Hf3Mn2Ag (#123), 10 GPa by HSE06 -> atomic volume 16 A^3/atom
HfPdAg (#107) by optPBE-vdW -> atomic volume 18 A^3/atom
β-NbPt3, 5 GPa by r2SCAN -> atomic volume 15 A^3/atom; vs lab value: NbPt3 (P21/m) at ambient pressure: volume 15.35 Å³/atom (diffraction)
Ir3Ge (#221) by PBEsol -> atomic volume 14 A^3/atom
ordered CdS0.5Se0.25Te0.25 (#156) by Stillinger-Weber (force field) -> atomic volume 28 A^3/atom
L12 ScIr3, 2 GPa by PBEsol -> atomic volume 15 A^3/atom
3R-Nb2CS2, uniaxially strained by +0.8% along [11-20] by rev-vdW-DF2 -> atomic volume 16 A^3/atom; vs lab value: unstrained Nb2CS2 (R-3m): volume 15.76 Å³/atom (diffraction)
HfTiAsB (#186) by PBEsol -> atomic volume 15 A^3/atom
Br (elemental bromine) (#71) by PBEsol+D3(BJ) -> atomic volume 27 A^3/atom; vs lab value: Br (Cmce): volume 31.89 Å³/atom (5 K, diffraction)
Y4BSeS2 (#74), Imma ordered phase, 46% dissimilar pairs by r2SCAN -> atomic volume 22 A^3/atom
Mg2PN3 (Cmc21), +1.5% uniaxial strain along [001] by PBEsol -> atomic volume 11 A^3/atom; vs lab value: unstrained Mg2PN3 (Cmc21): volume 10.87 Å³/atom (diffraction)
Bi2O3 (P-421c) by r2SCAN -> atomic volume 17 A^3/atom; vs lab value: volume 16.88 Å³/atom (diffraction)
SeO2 (Pmc21) by CHGNet 0.3.0+D3(BJ) (machine-learned potential) (remark: doubtful: it relaxed to a cell whose proportions differ from the given one's by over 8%) -> atomic volume 14 A^3/atom; vs lab value: SeO2 (P42/mbc): volume 14.65 Å³/atom (173 K, diffraction)
In2SnSe3 (#11) by r²SCAN+rVV10 -> atomic volume 26 A^3/atom
Ti5Cr (Cmmm) by PBEsol -> atomic volume 16 A^3/atom
SrRuO3 (monostrontium ruthenate) (#11) by SCAN+rVV10 -> atomic volume 12 A^3/atom; vs lab value: SrRuO3 (Pnma): volume 12.08 Å³/atom (diffraction)
ordered In0.8Ga0.2As0.2Sb0.8 (#44) by r2SCAN -> atomic volume 33 A^3/atom
RuPd2NiSi4 (#6) by r2SCAN -> atomic volume 14 A^3/atom
ordered Zn0.5Cd0.5CsF3 (#123), 3 GPa by PBEsol -> atomic volume 16 A^3/atom
Ga5NAs4 (#44) by PET-OMat-S (machine-learned potential) -> atomic volume 21 A^3/atom
NaScAs2O7 (#5), biaxial ε∥ = +1%, (001) plane by r2SCAN -> atomic volume 13 A^3/atom
AuIn (#62), uniaxially strained by +1.2% along [100] by MACE-MPA-0 (machine-learned potential) -> atomic volume 22 A^3/atom
MoRu4Al3 (#123) by PBEsol -> atomic volume 14 A^3/atom
Sn2Ge2Pb3 (R3m) by PET-OMAD-S (machine-learned potential) -> atomic volume 34 A^3/atom